Calculated properties

formula & space group & case & method & remark & result & experiment \\
\hline
L12 ScPd$_{3}$ & Pm$\bar{3}$m & - & LDA & - & V/N 14.9 Å³/atom & volume 15.50 Å³/atom (diffraction) \\
NaCdSi & P4/nmm & - & PET-MAD-S 1.6 (machine-learned potential) & - & C$_{44}$ 17.79 GPa; Poisson's ratio (Hill) 0.258; polycrystalline longitudinal sound velocity 3.340 km/s; transverse wave speed c$_{T}$ in a polycrystalline solid 1.907 km/s; Debye temperature from elastic constants 221.5 K & - \\
NaN$_{3}$ & R$\bar{3}$m & (0001)-plane biaxial strain: +1.6% & PBEsol & - & strain energy per atom 0.755 meV/atom; mean in-plane stress σ$_{∥}$ (positive = tensile) 0.608 GPa & - \\
B3 BeS & - & - & PBEsol & without LO-TO splitting & ω$_{max}$(Γ) 579 cm-1 & - \\
Janus SnSSe & P3m1 & - & GW (G₀W₀@PBE) & - & calculated E$_{g}$ 1.29 eV & SnSSe (alloy, P-3m1): band gap 1.59 eV (nanostructure, diffuse reflectance) \\
rock-salt SrSe & Fm-3m & - & LDA & - & CBM effective mass 0.37 mₑ & - \\
BaMg2Bi2 & C2/m & - & PBEsol & - & K$_{0}$ 36 GPa & - \\
ordered Ga$_{0.5}$Sc$_{0.5}$N & R$\bar{3}$m & using the GaAlN$_{2}$ cell parameters & PBEsol & - & mean NN distance 2.056 Å; average distance from the Sc site to its 6 nearest neighbors 2.102 Å & - \\
ZrWC$_{2}$ & P$\bar{6}$m2 & - & PW91 & - & formation enthalpy -0.45 eV/atom & - \\
chernovite-(Y) (YAsO$_{4}$) & - & - & PET-OMAD-S (machine-learned potential) & - & C$_{44}$ 60.73 GPa; ω$_{max}$(Γ) of the simulation cell 851.0 cm-1; Poisson's ratio (Hill) 0.313; polycrystalline longitudinal sound velocity 6.605 km/s; transverse wave speed c$_{T}$ in a polycrystalline solid 3.444 km/s; Debye temperature from elastic constants 485.5 K & - \\
rutile SnO2 & P42/mnm & at 6 GPa & PBE+SOC & - & calculated E$_{g}$^dir 1.259 eV & SnO2 (P42/mnm): band gap 3.6 eV (n-type) \\
HfNiGe & F$\bar{4}$3m & -3.6% (001) biaxial strain, out-of-plane dimension fixed & HSE03 & - & calculated E$_{g}$ 0.59 eV & - \\